trigonal HfN4NbTa2 (space group P3m1), P3m1-ordered, unlike-pair fraction 20% by DFT (PBE) → N(E) within ~0.4 eV of E_F 0.237 states/eV per atom
Be2PdZnAl2 (space group Pm) by RPBE → N(E) within ~0.4 eV of E_F 0.312 states/eV per atom
tetragonal Co4Fe5Ni (space group P4/mmm) by DFT (PBEsol) (remark: doubtful) → net magnetization 2.12 μB per atom [experiment: Co4Fe5Ni (alloy, Im-3m): saturation moment per atom 2.126 μB (300 K, VSM saturation at room temperature)]
CaF2-type NiSi2 by DFT (PBEsol) (remark: without LO-TO splitting) → maximum zone-center phonon frequency (no LO-TO splitting) 330 cm-1
Li2HfO3 (space group C2/m), +1% biaxial strain in the (001) plane by GW (G0W0 from PBEsol) → computed E_gap 6.24 eV
monoclinic Cd8S3Se2Te3 (space group Pm) by HSE06@PBE → computed minimum vertical band gap 1.095 eV
rhombohedral In3O6Ti (space group R3), uniaxially strained by +3.6% along [11-20], zero transverse strain by DFT (PBEsol) → net magnetization 0.02 μB per atom
triclinic CoO9Ru2Sr3 (space group P-1) by DFT (r2SCAN) → largest single-site spin moment (m_max) 2.770 μB
cubic perovskite BaMoO3 (space group Pm-3m), under biaxial strain of +1% in the (110) plane by vdW-DF-C09 → mean atomic volume 13.2 Å³/atom
FeNiB (space group Ima2), -1.2% uniaxial strain along [010] by DFT (PBEsol) → cell parameter a 4.200 Å, length of lattice vector b 4.927 Å, length of lattice vector c 4.979 Å, density ρ 8.080 g/cm^3, mean nearest-neighbour distance 2.112 Å, minimum first-shell distance around Fe 2.115 Å
monoclinic BiNi2O6Sc (space group C2) by PBE+U → net magnetization 0.00 μB per atom
cubic ordered CaTe0.75Se0.25 (space group Pm-3m) by MACE-MPA-0 (machine-learned potential) (remark: without LO-TO splitting) → maximum zone-center phonon frequency (no LO-TO splitting) 166 cm-1
orthorhombic AlCsH4 (space group Cmc21) by DFT (PBE) → ΔH_f -0.16 eV atom⁻¹ [experiment: AlCsH4 (phase not stated): formation enthalpy -0.2847 eV/atom (single crystal)]
monoclinic C2CrMoSe2 (space group P2/m) by DFT (r2SCAN) (remark: doubtful: it includes the strain energy of another functional's geometry) → ΔH_f 0.61 eV atom⁻¹
scheelite O4SrW (space group I41/a), under uniaxial strain of +2.4% in the [001] direction by PET-MAD-S 1.6 (machine-learned potential) → mean atomic volume 14.8 Å³/atom
Ge2In2O5 (space group P-3m1) by rev-vdW-DF2 → ΔH_f -1.22 eV atom⁻¹
cubic MgSe (space group F-43m), in the unit cell of MgS by r2SCAN+D4 → Poisson's ratio (Hill) 0.444
ZrSiO4 (space group P4/nbm), +4.5% shear strain between [100] and [001] by DFT (r2SCAN) (remark: doubtful) → hole eff. mass (directional harmonic avg.) 1.970 m0
rhombohedral CuNbO3 (space group R-3) by mBJ → computed minimum vertical band gap 1.001 eV [experiment: CuNbO3 (C2/m): smallest direct gap 2.09 eV (powder, diffuse reflectance)]
Ga4Al2P5As (space group Pmm2), -1.5% uniaxial strain along [010] by DFT (PBEsol) → computed minimum vertical band gap 1.337 eV
cubic Ba3S6W (space group Fm-3m) by PET-OMAD-S (machine-learned potential) → mean atomic volume 28.3 Å³/atom
tetragonal AgNaSc2Se2Te2 (space group P4/mmm), shear strain of +3.6% between the [110] and [001] directions by PET-OMat-S (machine-learned potential) → strain energy E_s 1.732 meV atom⁻¹, shear stress σ_s 0.638 GPa
SnReS4 (space group P3m1), at 1 GPa by rev-vdW-DF2 → mean atomic volume 20.0 Å³/atom
trigonal AlCu2InO4 (space group P-3m1), in the unit cell of Cu2GaAlO4 by DFT (r2SCAN) (remark: without LO-TO splitting) → maximum zone-center phonon frequency (no LO-TO splitting) 877 cm-1